First-principles data

r2SCAN+rVV10 gives LiGdCl4 (lithium gadolinium chloride) in I4_1/a an average volume per atom of 22.6 A^3/atom. Experiment gives it a volume of 22.91 Å³/atom (diffraction).